Calculated properties

HfZrTi2S8 (P3m1) (-1% uniaxial strain along [11-20]) was studied in r2SCAN+D3(BJ), where its lattice parameter along the a axis equals 3.534 Å, its c-axis length equals 23.11 Å, its mass density equals 4.157 g/cc, its mean nearest-neighbor separation equals 2.481 Å, its minimum distance from S to its nearest neighbors equals 2.441 Å and its maximum first-shell S–neighbour separation r_max equals 2.537 Å. delta′-niobium nitride (uniaxially strained by +1.5% along [1-100]) was studied in DFT-r2SCAN, where its lattice parameter along the a axis equals 3.000 Å, its c-axis length equals 5.567 Å, its mass density equals 8.265 g/cc, its mean nearest-neighbor separation equals 2.211 Å, its minimum distance from N to its nearest neighbors equals 2.211 Å and its maximum first-shell N–neighbour separation r_max equals 2.225 Å. Experimentally, unstrained NbN (hexagonal) has a density of 8.43 g/cm³. Experimentally, unstrained NbN (δ', anti-NiAs type, P63/mmc) has a = 2.968, c = 5.535 Å (nominal formula, NbNx). Hg1 Sc4 Zr1 (P4/mmm) was studied in DFT-r2SCAN, where its lattice parameter along the a axis equals 3.245 Å, its c-axis length equals 13.37 Å, its mass density equals 5.565 g/cc, its mean nearest-neighbor separation equals 3.125 Å and its mean nearest-neighbour (NN) distance of mercury for a coordination number of 8 equals 3.043 Å. Within DFT-HSE06, Ag1 Cu1 S1 Si1 Te3 Zn1 (P1) ((001) biaxial strain, ε = +1.6%) is found to have a lattice parameter along the a axis of 5.961 Å, a cell length b of 6.004 Å, a c-axis length of 7.178 Å, a mass density of 5.354 g/cc, a mean nearest-neighbor separation of 2.415 Å and a minimum distance from Ag to its nearest neighbors of 2.539 Å. Within DFT-r2SCAN, Mg5 O6 Zn1 (R32) is found to have a lattice parameter along the a axis of 6.019 Å, a c-axis length of 12.63 Å, a mass density of 3.557 g/cc, a mean nearest-neighbor separation of 2.004 Å, a minimum distance from Mg to its nearest neighbors of 2.002 Å and a maximum first-shell Mg–neighbour separation r_max of 2.105 Å. Br1 Fr6 I1 O2 (P-6m2) was studied in DFT-r2SCAN, where its lattice parameter along the a axis equals 8.194 Å, its c-axis length equals 7.267 Å, its mass density equals 6.197 g/cc and its mean nearest-neighbor separation equals 3.129 Å. α-diplatinum silicide was studied in DFT-r2SCAN, where its lattice parameter along the a axis equals 3.943 Å, its c-axis length equals 5.960 Å, its mass density equals 14.99 g/cc, its mean nearest-neighbor separation equals 2.471 Å, its minimum distance from Pt to its nearest neighbors equals 2.471 Å and its maximum first-shell Pt–neighbour separation r_max equals 2.980 Å. Experimentally, it has a = 3.933, c = 5.91 Å (tetragonal) and a density of 15.196 g/cm³ (α, ZrH2 type, at 34 at.% Si, X-ray density). PtSi2 (Pnnm) was studied in DFT-r2SCAN, where its lattice parameter along the a axis equals 5.629 Å, its cell length b equals 6.045 Å, its c-axis length equals 2.816 Å, its mass density equals 8.707 g/cc and its mean nearest-neighbor separation equals 2.391 Å. tribromoborane (P6_3/m) (under 1 GPa pressure) was studied in HSE06+D3, where its lattice parameter along the a axis equals 6.363 Å, its c-axis length equals 6.754 Å, its mass density equals 3.514 g/cc, its mean nearest-neighbor separation equals 1.890 Å, its minimum distance from B to its nearest neighbors equals 1.890 Å and its maximum first-shell B–neighbour separation r_max equals 1.890 Å. In the lab, BBr3 (BCl3 type, P63/m) at ambient pressure shows a = 6.406, c = 6.864 Å (90 K). In the lab, BBr3 (hexagonal, P63/m) at ambient pressure shows a density of 3.41 g/cm³ (calculated from crystal structure). Within DFT-HSE06, Cd4 Mg1 Te5 (I-4m2) ((001) biaxial strain, ε = -3%) is found to have a lattice parameter along the a axis of 4.491 Å, a c-axis length of 33.92 Å, a mass density of 5.398 g/cc, a mean nearest-neighbor separation of 2.809 Å, a minimum distance from Te to its nearest neighbors of 2.783 Å and a maximum first-shell Te–neighbour separation r_max of 2.825 Å. Within DFT-r2SCAN, Al4GeO8 (C2/m) (+2% uniaxial strain along [100]) is found to have a lattice parameter along the a axis of 11.96 Å, a cell length b of 2.897 Å, a c-axis length of 9.157 Å, a mass density of 3.948 g/cc, a mean nearest-neighbor separation of 1.795 Å and a minimum distance from Al to its nearest neighbors of 1.747 Å. Experiment gives unstrained Al4GeO8 (phase not stated) a density of 3.63 g/cm³. Within DFT-r2SCAN, C2 N1 O3 Y6 (C2/m) (under 2 GPa pressure) is found to have a lattice parameter along the a axis of 6.012 Å, a cell length b of 10.42 Å, a c-axis length of 5.985 Å, a mass density of 5.825 g/cc, a mean nearest-neighbor separation of 2.436 Å and a minimum distance from O to its nearest neighbors of 2.474 Å. fluorite-type PtSn2 was studied in DFT-r2SCAN, where its lattice parameter along the a axis equals 6.487 Å, its mass density equals 10.52 g/cc and its mean nearest-neighbor separation equals 2.809 Å. In the lab, PtSn2 (Fm-3m) shows a = 6.433 Å. Al6 As5 Sb1 (P-4m2) (under 3 GPa pressure) was studied in DFT-r2SCAN, where its lattice parameter along the a axis equals 4.025 Å, its c-axis length equals 17.04 Å, its mass density equals 3.960 g/cc, its mean nearest-neighbor separation equals 2.452 Å, its minimum distance from As to its nearest neighbors equals 2.439 Å and its maximum first-shell As–neighbour separation r_max equals 2.442 Å. Mo1 S4 Sn1 (Cm) was studied in rVV10, where its lattice parameter along the a axis equals 11.78 Å, its cell length b equals 3.442 Å, its c-axis length equals 6.425 Å, its mass density equals 4.436 g/cc, its mean nearest-neighbor separation equals 2.469 Å and its conventional unit-cell parameter β equals 99.69 °. Al2 B1 Ga1 P4 (P3m1) ((0001) biaxial strain, ε = +1%) was studied in DFT-PBEsol, where its lattice parameter along the a axis equals 3.716 Å, its c-axis length equals 12.29 Å, its mass density equals 2.919 g/cc, its mean nearest-neighbor separation equals 2.222 Å, its minimum distance from P to its nearest neighbors equals 1.981 Å and its maximum first-shell P–neighbour separation r_max equals 2.381 Å. Within DFT-r2SCAN, Cd1 N2 Si1 (I-42d) ((001) biaxial strain, ε = -1.2%) is found to have a lattice parameter along the a axis of 4.744 Å, a c-axis length of 8.297 Å, a mass density of 5.995 g/cc, a mean nearest-neighbor separation of 1.874 Å, a minimum distance from Cd to its nearest neighbors of 2.263 Å and a maximum first-shell Cd–neighbour separation r_max of 2.263 Å. cubic gallium antimonide was studied in DFT-r2SCAN, where its lattice parameter along the a axis equals 6.133 Å, its mass density equals 5.513 g/cc, its mean nearest-neighbor separation equals 2.656 Å, its minimum distance from Sb to its nearest neighbors equals 2.656 Å and its maximum first-shell Sb–neighbour separation r_max equals 2.656 Å. Measurements on GaSb (F-43m) find a = 6.09 Å (single crystal, 300 K) and a density of 5.6 g/cm³ (solid at its melting point). Within DFT-PBEsol, Ni1 O1 Te1 (P4/nmm) is found to have a lattice parameter along the a axis of 3.696 Å, a c-axis length of 7.713 Å, a mass density of 6.376 g/cc, a mean nearest-neighbor separation of 2.109 Å and a mean nearest-neighbour (NN) distance of nickel for a coordination number of 4 of 1.915 Å. Ga4 Mg1 Sr1 (P6/mmm) was studied in DFT-r2SCAN, where its lattice parameter along the a axis equals 4.514 Å, its c-axis length equals 7.241 Å, its mass density equals 5.079 g/cc and its mean nearest-neighbor separation equals 2.800 Å. Within DFT-r2SCAN, Cu3Au-type TiPt3 is found to have a lattice parameter along the a axis of 3.921 Å, a mass density of 17.44 g/cc, a mean nearest-neighbor separation of 2.772 Å, a minimum distance from Ti to its nearest neighbors of 2.772 Å and a maximum first-shell Ti–neighbour separation r_max of 2.772 Å. In the lab, it shows a = 3.916 Å (L1_2). Within DFT-r2SCAN, Mg1 O2 Zn1 (R3m) (uniaxially strained by -4.5% along [11-20]) is found to have a lattice parameter along the a axis of 3.247 Å, a c-axis length of 15.84 Å, a mass density of 4.348 g/cc, a mean nearest-neighbor separation of 1.957 Å, a minimum distance from Zn to its nearest neighbors of 1.969 Å and a maximum first-shell Zn–neighbour separation r_max of 1.978 Å. hydrogen bromide phase III (under 1.5 GPa pressure) was studied in HSE06+D3, where its lattice parameter along the a axis equals 6.017 Å, its cell length b equals 5.053 Å, its c-axis length equals 5.331 Å, its mass density equals 3.316 g/cc, its mean nearest-neighbor separation equals 1.445 Å and its minimum distance from H to its nearest neighbors equals 1.445 Å. As measured, HBr (Cmc21) has a = 6.12, b = 5.44, c = 5.614 Å (diffraction, on the paper's own axes). As measured, HBr (cubic, Fm-3m) at ambient pressure has a density of 2.78 g/cm³ (100 K). NiTi martensite (uniaxially strained by -1% along [100]) was studied in DFT-PBEsol, where its lattice parameter along the a axis equals 2.855 Å, its cell length b equals 3.987 Å, its c-axis length equals 4.872 Å, its mass density equals 6.684 g/cc, its mean nearest-neighbor separation equals 2.511 Å and its minimum distance from Ni to its nearest neighbors equals 2.511 Å. Measurements on NiTi (P21/m) find a = 2.885, b = 4.12, c = 4.622 Å (powder, X-ray diffraction, on the paper's own axes). Measurements on unstrained NiTi (martensite, P21/m) find a density of 6.45 g/cm³ (typical value for wire).